First-principles data

Compound, Space group, Case, observed, Theory, Remark, Result
Al4ZrGeSe10, "Amm2, #38", -, -, DFT (LDA), -, density of states within about 0.4 eV of the Fermi energy 0.219 states/eV per atom
AgAu5P, P4/mmm, on the lattice of MgAu5P, -, DFT (LDA), -, density of states within about 0.2 eV of the Fermi energy 0.331 states/eV per atom
MgZnSSe, "Pm, #6", -0.8% isotropic strain within the (001) plane, -, DFT-PBEsol, -, static relative permittivity 8.3
In4Al2P3As3, "P3m1, #156", fixed In4Ga2P3As3 cell, -, r2SCAN0, -, calculated electronic band gap 2.29 eV
C6H10INPbS2, "P-1, #2", -, -, DD-PBE0, -, calculated E_g (direct) 4.711 eV
orthorhombic BeSiN2, Pna21, +1.5% biaxial strain in the (001) plane, unstrained BeSiN2 (Pna21): volume 8.36 Å³/atom (diffraction), DFT (r2SCAN), -, volume per atom 8.6 Å³ per atom
Sc2Sn2O7, "C2/m, #12", -, -, rigid-ion Morse (force field), without LO-TO splitting, maximum zone-center phonon frequency (no LO-TO splitting) 983 cm-1
Sr2ScIn3O8, "R-3m, #166", -, -, MACE-MPA-0 (machine-learned potential), -, volume per atom 15.5 Å³ per atom
Sc2OIBr, "C2/m, #12", -, -, HLE16, doubtful: the gap is so narrow that the bands may be inverted, conduction-band effective mass 3.35 mₑ
Mg8S5Se2Te, "P3m1, #156", -, -, DFT-PBEsol, -, E_form -1.26 eV atom⁻¹
Mg3Hg4Se7, R3m, -, -, PET-MAD-S 1.6 (machine-learned potential), -, Hill-averaged shear modulus G_H 14.43 GPa; Young's modulus E in the Hill approximation 39.28 GPa; elastic stiffness constant C11 70.22 GPa; elastic stiffness constant C12 36.61 GPa; elastic stiffness constant C13 33.02 GPa; elastic stiffness constant C33 77.16 GPa
TlPbBr3, "I4/mcm, #140", -, -, PET-OMAD-S (machine-learned potential), -, E_form -0.92 eV atom⁻¹
V4ZnC2As, "P-6m2, #187", uniaxially strained by -1.5% along [11-20], -, r2SCAN+D3(BJ)-ATM, -, density of states within about 0.2 eV of the Fermi energy 0.505 states/eV per atom; energy difference ΔE with respect to the unstrained lattice 2.388 meV/atom; uniaxial stress σ (positive in tension) -4.484 GPa
MgCdGe, "F-43m, #216", uniaxially strained by +2.25% along [111], -, HISS, doubtful: so small a gap may close between the k-points, calculated electronic band gap 0.10 eV
half-Heusler YNiSb, -, -, -, GW (G₀W₀@PBE), -, calculated electronic band gap 0.89 eV
Y4Ir3Au, "P4/mmm, #123", -, -, PET-OMat-S (machine-learned potential), -, elastic stiffness constant C44 49.28 GPa; Poisson's ratio (Voigt–Reuss–Hill average) 0.353; longitudinal sound velocity v_l (polycrystalline) 3.805 km s⁻¹; transverse sound velocity v_t of the polycrystalline aggregate 1.814 km s⁻¹; Debye temperature Θ_D from the average sound velocity 220.4 K
MnRe2O8, "P-3m1, #164", +0.5% isotropic strain within the (0001) plane, -, r2SCAN+rVV10, not the ground state, volume per atom 15.7 Å³ per atom
ScYAsSb, R3m, -, -, MACE-MPA-0 (machine-learned potential), -, bulk modulus 70 GPa
YPd5Te, P4/mmm, -, -, DFT (r2SCAN), -, length of lattice vector a 4.181 Å; lattice constant c 7.353 Å; mass density 9.672 g/cc; average distance from each atom to its closest neighbor 2.740 Å
MgGa2Se4, "P-42m, #111", -, -, hybrid DFT (HSE06), -, mass density 4.469 g/cc; average distance from each atom to its closest neighbor 2.451 Å; length of lattice vector a 5.487 Å; lattice constant c 5.919 Å; average nearest-neighbor distance at the 4-coordinate Ga site 2.431 Å
PbMg4S3Se2, "Imm2, #44", -, -, DFT-PBEsol, -, E_form -1.10 eV atom⁻¹
TaSnSe4, "P-3m1, #164", -, -, r2SCAN+D3(BJ), -, mass density 7.057 g/cc; average distance from each atom to its closest neighbor 2.648 Å; length of lattice vector a 3.667 Å; lattice constant c 12.44 Å; average nearest-neighbor distance at the 6-coordinate Sn site 2.670 Å
BaCoNi3O8, R-3m, -, -, DFT-PBEsol, -, density of states within about 0.4 eV of the Fermi energy 0.593 states/eV per atom; spin polarization near the Fermi level 33.12 %; Hill-averaged shear modulus G_H 36.28 GPa; Young's modulus E in the Hill approximation 96.77 GPa; elastic stiffness constant C11 222.4 GPa; elastic stiffness constant C12 95.91 GPa
WNi7, "P-6m2, #187", "+3% [1-100] uniaxial strain, lateral dimensions fixed", -, DFT (r2SCAN), -, average distance from each atom to its closest neighbor 2.487 Å; shortest center-to-vertex distance in the Ni coordination polyhedron 2.466 Å; longest Ni bond length in the first coordination shell 2.607 Å
Cd4OTe3, P3m1, -, -, hybrid DFT (HSE06), -, calculated E_g (direct) 0.444 eV; harmonic average of the effective mass of holes over crystal directions 0.224 mₑ
CaSb, "P63/mmc, #194", +1.5% isotropic strain within the (0001) plane, -, LAK, "doubtful: the k-mesh, or the interpolation on it, may be too coarse", volume per atom 34.7 Å³ per atom
Ca2Ni3CuSnSi, "P3m1, #156", -, -, MACE-MPA-0 (machine-learned potential), -, bulk modulus 64 GPa
MgHg2Zn3Se6, "Pmm2, #25", -, -, Hartree-Fock, -, strong optical absorption onset E_onset at 10 μm⁻¹ 8.069 eV; reflectance at 589 nm 10.06 %; n at 589 nm 1.929; k (589 nm) 0.000; n at 193 nm 2.180; k (193 nm) 0.000
PbHgSeTe, "P2/m, #10", -, -, DFT (r2SCAN), -, density of states within about 0.2 eV of the Fermi energy 0.226 states/eV per atom
Pb4ZnSe4Te, "Cm, #8", fixed Pb4SnSe4Te cell, -, hybrid DFT (HSE06), -, calculated electronic band gap 1.17 eV
NbGeO4, "Cmmm, #65", -1% isotropic strain within the (001) plane, -, DFT (r2SCAN), -, length of lattice vector a 6.481 Å; lattice constant b 6.589 Å; lattice constant c 2.931 Å; mass density 6.090 g/cc; average distance from each atom to its closest neighbor 1.902 Å; shortest center-to-vertex distance in the Nb coordination polyhedron 1.999 Å
SiGe, "P-6m2, #187", -1.5% isotropic strain within the (10-10) plane, -, DFT-PBEsol, -, wavenumber of the lowest-lying optical phonon at the Brillouin zone centre (negative if imaginary) 56.42 cm-1